Calculated properties

[DFT-LDA] In2GaSbAs2 (space group P3m1), (11-20) surface, 6.6 Å film: electron affinity (EA) = 4.7 eV
[r²SCAN] zinc-blende CdS (space group F-43m): V/N = 26 Å³ per atom [observed: volume = 24.81 Å³/atom (diffraction)]
[SevenNet-l3i5 (machine-learned potential)] CoCu (space group P-6m2), (11-20) surface, 6.1 Å film: surface energy = 1.9 J m-2
[r2SCANh] In3GaSe3S (space group P3m1), at a (0001) biaxial strain of -3%, indices referred to the ordered structure's axes: theoretical largest eigenvalue gap in the neighborhood of the Fermi level = 1.936 eV, theoretical E_gap (HOMO-LUMO) = 1.936 eV
[GGA-PBEsol] Cs4Na3LiSi2O8 (space group P1) (remark: doubtful: it includes the strain energy of another functional's geometry): energy relative to the composition-weighted average of Cs2Li2SiO4 and Cs2Na2SiO4 in their P-1 forms = 3.515 meV/atom
[GGA-PBEsol] Ag3VO4 (space group C2/c): unit-cell parameter a = 9.869 Å, b = 5.000 Å, c-axis length = 10.04 Å, theoretical density = 6.497 g/cm^3, mean nearest-neighbour distance = 1.900 Å, lattice parameter β (conventional cell) = 115.2 ° [observed: a = 10.176, b = 4.978, c = 10.214 Å (single crystal, 100 K, single-crystal X-ray diffraction, on the paper's own axes)]
[rev-vdW-DF2] SnO (space group Pmn21), 2D sheet, 2-layer stack: mean nearest-neighbour distance = 2.147 Å, distance between the outermost atomic planes = 8.597 Å, average spacing between neighboring layers = 5.907 Å
[optB86b-vdW] Mg2ZnCdCl8 (space group P-1) (remark: doubtful): harmonic mean of the directional hole effective masses = 1.367 m0